EAM (force field) gives Fe3Co2Pt6Ni (space group No. 38) (at 1.5 GPa) an atomic volume of 12.7 A^3/atom.

DFT (PBEsol) predicts that Tl2WBr6 (space group No. 225) (-1% biaxial strain in the (111) plane) has an atomic volume of 28.5 A^3/atom.

r2SCAN+D3(BJ) gives Ti2Cu3 (space group No. 129) an atomic volume of 13.2 A^3/atom. Measurements on it find a volume of 13.67 Å³/atom (diffraction).

rVV10 predicts that C2As2F12N2Te4 (space group P21/c) (at 1 GPa) has an atomic volume of 17.6 A^3/atom.

rev-vdW-DF2 predicts that TlNbOBr4 (space group No. 5) (+0.8% biaxial strain in the (010) plane) has an atomic volume of 27.6 A^3/atom.

MACE-MPA-0 (machine-learned potential) gives NbVPd6 (space group P-6m2) an atomic volume of 15.4 A^3/atom.

MACE-MPA-0 (machine-learned potential) gives MnCo2Sn (space group Fm-3m) (+1% biaxial strain in the (111) plane) an atomic volume of 13.6 A^3/atom. In experiments on unstrained MnCo2Sn (Fm-3m), the volume is 13.57 Å³/atom (diffraction).

hybrid DFT (HSE06) gives Li3NbO8 (space group I-42m) an atomic volume of 10.7 A^3/atom.

SCAN+rVV10 gives TiPtPb (space group No. 216) an atomic volume of 20.1 A^3/atom.

DFT (r2SCAN) predicts that Mg3Hg2Zn3S8 (space group No. 156) has an atomic volume of 22.2 A^3/atom.

DFT (PBEsol) gives pyrochlore-type indium pyrosilicate (+1% biaxial strain in the (001) plane) an atomic volume of 9.7 A^3/atom. Experimentally, unstrained In2Si2O7 (C2/m) has a volume of 11.89 Å³/atom (300 K, diffraction).

DFT (r2SCAN) predicts that HgAlNO (space group No. 51) has an atomic volume of 15.9 A^3/atom.

MACE-MPA-0 (machine-learned potential) gives TaNbC2 (space group No. 164) (at 4 GPa) an atomic volume of 13.0 A^3/atom.

DFT (PBEsol) gives Rh2Co7Ni (space group No. 156) (at 20 GPa) an atomic volume of 10.4 A^3/atom.

PET-OMat-S+D3(BJ) (machine-learned potential) predicts that TiS3 (space group P21/m) has an atomic volume of 17.6 A^3/atom. When TiS3 (P21/m) is measured, the volume is 18.12 Å³/atom (293 K, diffraction).

hybrid DFT (HSE06) predicts that ZrTiNbSb (space group No. 139) has an atomic volume of 19.4 A^3/atom.

DFT (r2SCAN) gives Au (space group Fm-3m) (-0.75% biaxial strain in the (111) plane) an atomic volume of 17.5 A^3/atom. Experiment gives unstrained Au (Fm-3m) a volume of 16.88 Å³/atom (293 K, diffraction).

DFT (PBEsol) gives VMoPtNi (space group Pmmm) an atomic volume of 13.2 A^3/atom.

DFT (r2SCAN) gives SrCu2S2 (space group No. 139) an atomic volume of 17.9 A^3/atom.

DFT (r2SCAN) gives Sr3MoO6 (space group No. 14) (at 4 GPa) an atomic volume of 14.3 A^3/atom.

DFT (PBEsol) gives CaNb2In4 (space group No. 139) an atomic volume of 21.7 A^3/atom.

MS-PBEl predicts that Pb2ScO3F (space group No. 129) has an atomic volume of 16.1 A^3/atom.

r2SCAN+D3(BJ) predicts that Ca2PbCl6 (space group No. 163) has an atomic volume of 28.6 A^3/atom.

DFT (r2SCAN) predicts that Y4BiTe3 (space group No. 13) has an atomic volume of 29.9 A^3/atom.

PET-OMat-S (machine-learned potential) predicts that Hf4Al3 (space group No. 191) has an atomic volume of 19.2 A^3/atom.

DFT (PBEsol) gives W2Ir3Ru3 (space group No. 164) an atomic volume of 14.1 A^3/atom.

r2SCAN+D3(BJ)-ATM gives C10H4Br4N2 (space group No. 9) an atomic volume of 15.4 A^3/atom. When C10H4Br4N2 (Cc) is measured, the volume is 15.21 Å³/atom (110 K, diffraction).

PET-OMAD-S (machine-learned potential) gives AlGa4NP4 (space group P1) (-2.4% biaxial strain in the (001) plane) an atomic volume of 17.4 A^3/atom.

r2SCAN+rVV10 predicts that C6H7NO3 (space group No. 11) (at 1.5 GPa) has an atomic volume of 8.2 A^3/atom. Experiment gives C6H7NO3 (P21/m) at ambient pressure a volume of 9.54 Å³/atom (200 K, diffraction).

DFT (r2SCAN) predicts that MgReS4 (space group Cmmm) has an atomic volume of 20.2 A^3/atom.

MACE-MPA-0 (machine-learned potential) predicts that Sr2In2Bi (space group Cmmm) (remark: doubtful: it relaxed to a cell whose proportions differ from the given one's by over 8%) has an atomic volume of 32.9 A^3/atom.

DFT (r2SCAN) gives La3LuSc2O9 (space group No. 156) an atomic volume of 14.0 A^3/atom.